Task: estimate the SevenNet-0 (machine-learned potential) result for monoclinic Au₃Cd₂ (001) in C2/m (t_film = 9.5 Å).
Answer: surface energy 0.55 J/m2

Q: What does PET-MAD-S 1.6 (machine-learned potential) give for orthorhombic Ag₃H₄LiPd₂ in Amm2?
A: The energy of formation is -0.05 eV/atom.

Q: What does LDA give for a film, in (100) orientation, of CoFe (thickness t ≈ 8 Å)?
A: The net moment is 2.22 μB/atom.

Q: What does PBE give for monoclinic HgS₄Se₂Zn₅ in Cm?
A: The hole mass (harmonic mean over directions) is 0.279 m_e and the energy of mixing from Hg3S2Se and Zn3S2Se in the Cm structure is 4.726 meV/atom.

Q: What does r²SCAN give for V_Si× (site 2 of 3) in monoclinic O₂Si in C2 (simulation box of 24 atoms)?
A: The net spin moment of the cell is 4 μB and the largest spin moment on one atom is 0.541 μB.

Q: What does PBEsol give for triclinic ordered MgSn₀.₂₅Ge₀.₂₅Si₀.₅N₂ in P1?
A: The mean electron mass is 0.29 m_e.

Q: What does PBE+D3(BJ) give for a 2D sheet of monoclinic NbS₄W in Cm (2 monolayers)?
A: The work function is 5.89 eV.

Q: What does PBE give for cubic ordered CdSe₀.₇₅S₀.₂₅ in P4̄3m?
A: The volume is 28.8 Å³/atom.

Task: estimate the PBEsol result for monoclinic PtSi₂Ti in Pm.
Answer: density of states within about 0.4 eV of the Fermi level 0.598 states/eV per atom

Q: What does SevenNet-0 (machine-learned potential) give for GeSiC in C2/m?
A: The volume is 14.7 Å³/atom.

Task: estimate the r²SCAN result for the (001) surface of ferruccite (NaBF4) in Cmcm (10.4 Å film).
Answer: electron affinity 0.89 eV

Q: What does PBEsol+SOC give for cubic As₄Sc₃Th in Pm3̄m?
A: The density of states within about 0.4 eV of the Fermi level is 0.292 states/eV per atom.

In experiments on the (110) surface of Cu (Fm-3m), the work function is 4.56 eV (fcc, (110) face).
Q: What does PBE give for fcc Cu (110) (t_film = 7.5 Å)?
A: The work function is 4.47 eV.

Q: What does PBE give for tetragonal C₂TaZr (110) in P4/mmm (t_film = 6.9 Å)?
A: The surface energy is 1.45 J/m2.

Task: estimate the PET-OMAD-S (machine-learned potential) result for WMo6 in C2/m.
Answer: lowest optical phonon at the zone centre (negative if imaginary) 151.7 cm⁻¹

Task: estimate the RPBE result for Rbᵢ× in tetragonal HRb in I4/mmm (32-atom supercell at -2% (001) epitaxial strain) (remark: doubtful).
Answer: net spin moment of the cell 0.280 μB and largest spin moment on one atom 0.003 μB